Co3Fe5 in Cmm2, at 12 GPa by LDA (VWN) -> N(E) within ~0.2 eV of EF 1.257 states/eV per atom, electron spin polarization in an energy window around EF -26.81 %, max. atomic spin moment ms 2.346 μB
Al2NP in P3m1, #156 by GGA-PBE -> unit cell dimension a 3.486 Å, unit-cell parameter c 5.796 Å, ρ 2.694 g/cm3, mean nearest-neighbour (NN) spacing 2.037 Å
BaCoAgIn2 in I4mm by SevenNet-0 (machine-learned potential) -> compression modulus 46 GPa
ScInSi2O7 in C2/m by MACE-MPA-0 (machine-learned potential) -> compression modulus 151 GPa
rock-salt calcium monosulfide by GW (G0W0@LDA) -> calculated Eg 4.21 eV; vs experiment: band gap = 4.43 eV (roughly, an indirect gap between Γ and X, at an unstated temperature)
hexagonal gallium mononitride, -1% isotropic strain within the (0001) plane by r²SCAN -> lowest ω_opt(Γ) (< 0 if imaginary) 141.1 cm-1, direction-averaged optical dielectric constant 5.371, n_avg (long-wavelength limit, mean over directions) 2.317; vs experiment: unstrained GaN (P63mc): electronic permittivity = 5.3, refractive index = 2.5 (298 K)
SrAl2HfO6 in P4/mmm, #123 by GGA-PBEsol -> CBM effective mass 0.56 m0
TlCl (thallium monochloride) in Cmcm, #63, -0.5% isotropic strain within the (100) plane by GGA-PBE -> calculated Eg 2.23 eV; vs experiment: unstrained TlCl (cubic, Pm-3m): band gap = 3.2 eV
LuAg in Pm-3m, #221 by LDA -> calculated Eg 0.00 eV; vs experiment: band gap = 0 eV (B2 (CsCl type), a metal, no gap)
RbLaAl2As2 in Pm, #6 by PET-OMAD-S (machine-learned potential) -> compression modulus 26 GPa
In2AlN3 in P-3m1, #164, at 8 GPa by r2SCAN+rVV10 (remark: doubtful) -> mh* (harmonic average over directions) 0.677 m0
NaLaVO4 in I4mm, #107, magnetic ordering: ferromagnetic by GGA-PBE -> formation energy from the elements -2.66 eV per atom
CuZnSn2O6 in R3, #146, at 4 GPa by MACE-MPA-0 (machine-learned potential) -> atomic volume 11.5 Å³ per atom
ordered GaP0.5As0.5 in Pmn21, #31 by GGA-PBEsol (remark: without LO-TO splitting) -> highest optical phonon frequency at Γ 362 cm-1
trirutile Ta2VO6, alternating spin-up and spin-down (001) planes by BLYP -> max. atomic spin moment ms 1.774 μB
AuZn2Ga2 in Ccc2, #37, -1.5% equibiaxial strain in (010), other strain components zero by GGA-PBE -> mean nearest-neighbour (NN) spacing 2.625 Å, shortest Zn–neighbor distance in the first coordination shell 2.602 Å, longest Zn–neighbour distance in the first coordination sphere 3.027 Å
NiFe in Pmmn, #59, +2% isotropic strain within the (001) plane by GGA-PBEsol -> N(E) within ~0.2 eV of EF 0.926 states/eV per atom, average Fermi velocity 2.783 10⁵ m/s, electron spin polarization in an energy window around EF -60.49 %, max. atomic spin moment ms 2.537 μB, half-trace of the in-plane stress tensor (compression negative) 7.024 GPa; vs experiment: unstrained Fe0.5Ni0.5 (alloy, Fm-3m): ordered moment = 2.6 μB (for Fe, neutron diffraction and magnetometry)
Zr2PdPtGeSi in Pmm2, #25 by PET-OMat-S (machine-learned potential) -> lowest ω_opt(Γ) (< 0 if imaginary) 103.6 cm-1
AuAlTi2O6 in Pmm2, #25, at 10 GPa by GGA-PBE (remark: doubtful) -> CBM effective mass 1.54 m0
ordered In0.5Ga0.5AlS3 in R3, #146 by MACE-MPA-0+D3(BJ) (machine-learned potential) -> atomic volume 18.5 Å³ per atom
Fe2P (diiron phosphide) in Fm-3m, #225 by r²SCAN -> magnetic moment 0.87 μB/atom; vs experiment: Fe2P (P-62m): net moment = 0.98 μB/atom (by magnetisation measurements, on a single crystal)
Bi4AsTe4Cl in C2/m, #12, -2% isotropic strain within the (100) plane by PET-MAD-S 1.6+D3(BJ) (machine-learned potential) -> atomic volume 32.0 Å³ per atom
Y3In2Al2GaN8 in Cm, #8, -1.2% [100] uniaxial strain by PBE0+D3(BJ) -> calculated Eg 3.10 eV
Ga5AlP6 in Pm, #6 by WC (remark: doubtful: it includes the strain energy of another functional's geometry) -> formation energy from the elements -0.42 eV per atom
Sr3Ru2SnO9 in P4/mmm, #123, +2% equibiaxial strain in (110), other strain components zero by GGA-PBE -> magnetic moment 0.28 μB/atom
RePt3SSe7 in P3m1, #156 by GFN1-xTB (tight binding) -> lowest ω_opt(Γ) (< 0 if imaginary) -96.79 cm-1
AlB2-type hafnium diboride by r²SCAN (remark: without LO-TO splitting) -> highest optical phonon frequency at Γ 824 cm-1
MgAl2HfO6 in Pmma, #51, Pmma site ordering, fraction of unlike pairs = 67% by MACE-MPA-0 (machine-learned potential) -> maximum zone-centre phonon frequency ω_max of the modelled cell 752.3 cm-1, configurational energy (Imm2 ordering taken as zero) 11.09 meV per atom
ordered W0.25Mo0.75Se0.5Te1.5 in P3m1, #156, +1.5% [0001] uniaxial strain by rVV10 -> E_strain 0.791 meV per atom, applied uniaxial stress (σ > 0 for tension) 0.648 GPa
ZrHf2N4 in R3m by GGA-PBEsol (remark: doubtful) -> direction-averaged optical dielectric constant 9.930, n_avg (long-wavelength limit, mean over directions) 3.151
zinc-blende copper monochloride in F-43m, #216, -1.5% isotropic strain within the (110) plane by GGA-PBE (remark: without LO-TO splitting) -> highest optical phonon frequency at Γ 149 cm-1; vs experiment: unstrained CuCl (F-43m): highest zone-centre phonon = 166 cm⁻¹ (4.2 K, inelastic neutron scattering)
PtTl4 in Im-3m, #229, at 2 GPa by AM05 -> calculated Eg 0.00 eV